Simulation summary

compound & symmetry & functional & result & measured \\
\hline
Sc3FeZn2 & P4/mmm & r²SCAN & CIELAB lightness 71; redness (a*) 1; b* -4; chroma C* 4 & - \\
RaPb2BrF5 & P4/nmm & r²SCAN & average partial charge on radium by Bader partitioning 1.77 e; average partial charge on lead by Bader partitioning 1.51 e; average partial charge on bromine by Bader partitioning -0.73 e; average partial charge on fluorine by Bader partitioning -0.81 e & - \\
TlMnCl4 & Cccm & r2SCAN+U+rVV10 & electron density-of-states effective mass 5.7 m0; CB effective density of states at 300 K 3.5e+20 cm^-3; energy of the next same-spin conduction band above the lowest conduction band 0.04 eV; hole effective mass 2.1 m0; density-of-states mass m_d* for holes 4.8 m0; effective density of states for holes at T = 300 K 2.6e+20 cm^-3 & - \\
Mg6Ni5Rh & Cmmm & r²SCAN & ⟨V_Bader⟩(Mg) 5.3 Å^3; ⟨V_Bader⟩(Ni) 21.6 Å^3; ⟨V_Bader⟩(Rh) 26.5 Å^3 & - \\
V2Te3 & P21/m & r²SCAN & 3d orbital population per V atom (occupied states) 3.8; V 3d-band center vs. E_F (occupied states) -1.78 eV; 5s orbital population per Te atom (occupied states) 1.8; Te 5s-band center vs. E_F (occupied states) -11.47 eV; 5p orbital population per Te atom (occupied states) 4.5; Te 5p-band center vs. E_F (occupied states) -3.13 eV & - \\
Y3Mg2Pt3In & Amm2 & r²SCAN & ΔH_f -1.05 eV atom⁻¹ & - \\
BaSr2Ga & I4/mmm & r²SCAN & average volume per atom 44.3 Å^3/atom & - \\
BaMg4In8 & I4/mmm & r²SCAN & Drude plasma frequency 5.78 eV; rms band velocity at the Fermi level 9.33 ×10⁵ m/s; bulk resistivity × electron mean free path 14.5 ×10⁻¹⁶ Ω m²; smallest intraband plasma frequency 5.73 eV; maximum plasma frequency 5.88 eV; resistivity × MFP along the best axis 13.3 ×10⁻¹⁶ Ω m² & - \\
Ag2PtBr8 & C2/m & r2SCAN with spin–orbit coupling & r2SCAN band gap with spin-orbit coupling 1.07 eV & - \\
Sc2Ni3Si & P63/mmc & r²SCAN & Drude plasma frequency 3.06 eV; rms band velocity at the Fermi level 3.35 ×10⁵ m/s; bulk resistivity × electron mean free path 19.4 ×10⁻¹⁶ Ω m²; smallest intraband plasma frequency 2.41 eV; maximum plasma frequency 4.05 eV; resistivity × MFP along the best axis 13.3 ×10⁻¹⁶ Ω m² & - \\
BiMg2SbO6 & R3 & r²SCAN & average volume per atom 12.1 Å^3/atom & - \\
ScCu4Ga & F-43m & r²SCAN & first-neighbor distance r(Cu–Cu) 2.43 Å; closest Cu–Ga contact distance 2.85 Å; closest Sc–Cu contact distance 2.85 Å & - \\
barium molybdate & P21/m & r²SCAN & bulk elastic modulus 36 GPa & BaMoO4 (scheelite, I41/a): bulk modulus = 56 GPa (high-pressure synchrotron powder X-ray diffraction) \\
RhSiTe3 & R-3 & r2SCAN+rVV10 & electron density-of-states effective mass 1.2 m0; CB effective density of states at 300 K 3.2e+19 cm^-3; CB1–CB2 separation 0.73 eV; hole effective mass 1.4 m0; density-of-states mass m_d* for holes 3.4 m0; effective density of states for holes at T = 300 K 1.6e+20 cm^-3 & - \\
potassium silicide & I41/acd & r²SCAN & band gap pressure coefficient 84.4 meV/GPa; theoretical band-gap deformation potential dE_g/d ln V -1.59 eV; theoretical V(∂E_g^dir/∂V) -1.76 eV; bulk modulus of elasticity 18.8 GPa & - \\
Ca6N2Se3 & R-3c & r²SCAN & average partial charge on calcium by Bader partitioning 1.44 e; average partial charge on nitrogen by Bader partitioning -1.98 e; average partial charge on selenium by Bader partitioning -1.55 e & - \\